formula & symmetry & system & lab value & functional & remark & electron affinity χ [eV] \\
\hline
trigonal MoSeTe & P3m1, trigonal & sheet, 2 layers & - & rev-vdW-DF2 & - & 3.8 \\
Sb4SSe2Te3 & Cm & sheet, 2 layers & - & PBE+D3(BJ) & doubtful & 4.2 \\
KCl(110) surface & - & 15.8 Å film & KCl (Fm-3m): electron affinity 0.6 eV (published photoelectric threshold minus luminescence-excitation gap) & GGA-PBE & - & 1.4 \\
rhombohedral ordered InTe$_{0.5}$Se$_{0.5}$ & R3m, rhombohedral & sheet, 2 layers & - & PBE+D3(BJ) & doubtful & 4.2 \\
Na$_{2}$Se & - & (110) film, about 10 Å thick, with Ag for the outermost Na & - & HSE06@PBE & - & 4.8 \\
α-quartz SiO$_{2}$(10-10) surface & P3$_{2}$21, trigonal & 11.4 Å film & SiO2 (phase not stated): electron affinity 0.9 eV & HSE06@PBE & - & 4.2 \\
rhombohedral ordered InP$_{0.6}$As$_{0.4}$(11-20) surface & R3m, rhombohedral & 6.4 Å film & - & GGA-PBE & - & 4.4 \\
In2SeS & Pmn21 & (100) surface, 4.0 Å film & - & RPBE & - & 4.0 \\